Computed values

A (101)-oriented surface of stishovite (SiO₂) in P4₂/mnm (11.3 Å film) was studied in PBE+D4, where its E_vac − E_CBM equals 3.36 eV. Experimentally, SiO2 (amorphous) has an electron affinity of 0.9 eV (300 K, approximate).
Within vdW-DF-cx, the trigonal InGa₂As₃ (112̄0) surface in P3m1 (6.3 Å film) is found to have an E_vac − E_CBM of 4.52 eV.
the chalcopyrite ZnGeP₂ (110) surface in I4̄2d (7.7 Å film) was studied in PBEsol, where its E_vac − E_CBM equals 4.71 eV. In the lab, ZnGeP2 (I-42d) shows an electron affinity of 3.5 eV.
The (11-20) surface of Al3AsSb2 in P3m1 (4.2 Å film) was studied in PBE, where its E_vac − E_CBM equals 3.50 eV.
A free-standing 2D crystal of Bi₃Sb₃Se₅S₄ was studied in PBE+D3(BJ), where its E_vac − E_CBM equals 5.03 eV.
Within PBEsol, the B-Ta₂O₅ (001) surface (8.1 Å film) is found to have an E_vac − E_CBM of 5.43 eV. Measurements on Ta2O5 (phase not stated) find an electron affinity of 3.3 eV.
Within PBEsol, a free-standing 2D crystal of Zr₃Cl₄F₂ is found to have an E_vac − E_CBM of 2.93 eV.
A free-standing 2D crystal of rhombohedral InSe in R3m (1 layer) was studied in LAK, where its E_vac − E_CBM equals 3.95 eV. When InSe (layered, R3m) is measured, the electron affinity is 4.45 eV (few layers).